Calculated properties

LiNa2S6Y3 (C2/m, no. 12) was studied in PET-OMAD-S (machine-learned potential), where its formation enthalpy equals -1.9 eV atom⁻¹. MgS3Zn2 (I-4m2, no. 119) was studied in PBE+D4, where its calculated band gap equals 2.4 eV. Within HSEsol, Ga3InSb4 (P-43m, no. 215) (remark: doubtful: it includes the strain energy of another functional's geometry) is found to have a ΔH_mix relative to GaSb (F-43m) and InSb (F-43m) of 15.18 meV/atom. CuNiTiW (F-43m, no. 216) was studied in GGA-PBEsol (remark: doubtful: the cell is unstable against strain in DFT), where its elastic stiffness coefficient c11 equals 194.0 GPa, its elastic stiffness coefficient c12 equals 222.0 GPa and its elastic stiffness coefficient c44 equals 54.43 GPa. niccolite (AsNi) (+1% biaxial strain in the (11-20) plane) was studied in GGA-PBEsol, where its density of states within about 0.2 eV of the Fermi energy equals 0.547 states/eV per atom, its average v_F equals 5.810 10⁵ m/s, its ħω_p (directional average) equals 6.517 eV, its mean ρ_0 × λ over crystal directions equals 8.177 10⁻¹⁶ Ω m², its energy relative to the unstrained structure equals 1.682 meV/atom and its average in-plane stress (tensile positive) equals 1.850 GPa. Within GGA-PBEsol, BaO6Sb2 (P-31m, no. 162) is found to have a K_0 of 94 GPa. Within GGA-PBEsol, Al2GaP2Sb (P3m1, no. 156) (+1% uniaxial strain along [0001]) is found to have a mean atomic volume of 23 Å³ per atom. Al2CGe (P6_3/mmc, no. 194) was studied in LDA, where its formation enthalpy equals 0.0 eV atom⁻¹. PbSr (Cmcm, no. 63) was studied in PET-OMAD-S (machine-learned potential), where its isotropic shear modulus μ (Hill approximation) equals 15.88 GPa, its Young's modulus (Voigt–Reuss–Hill average) equals 39.85 GPa, its ν_VRH equals 0.255, its longitudinal wave speed c_L in a polycrystal equals 2.642 km/s, its isotropic aggregate V_S equals 1.515 km/s and its Θ_D (elastic) equals 152.6 K. Within LDA, FeB-type BTi is found to have a density of states within about 0.2 eV of the Fermi energy of 0.508 states/eV per atom. GeMg2O4 (Fd-3m, no. 227) (+0.75% biaxial strain in the (001) plane) was studied in GGA-PBEsol (remark: without LO-TO splitting), where its ω_max(Γ) equals 734 cm⁻¹. When unstrained GeMg2O4 (Fd-3m) is measured, the highest zone-centre phonon is 777 cm⁻¹ (powder, Raman). rhombohedral FLaO was studied in GGA-PBEsol, where its isotropic shear modulus μ (Hill approximation) equals 53.91 GPa, its Young's modulus (Voigt–Reuss–Hill average) equals 140.7 GPa, its elastic stiffness coefficient c11 equals 195.7 GPa, its elastic stiffness coefficient c12 equals 88.70 GPa and its elastic stiffness coefficient c13 equals 83.36 GPa.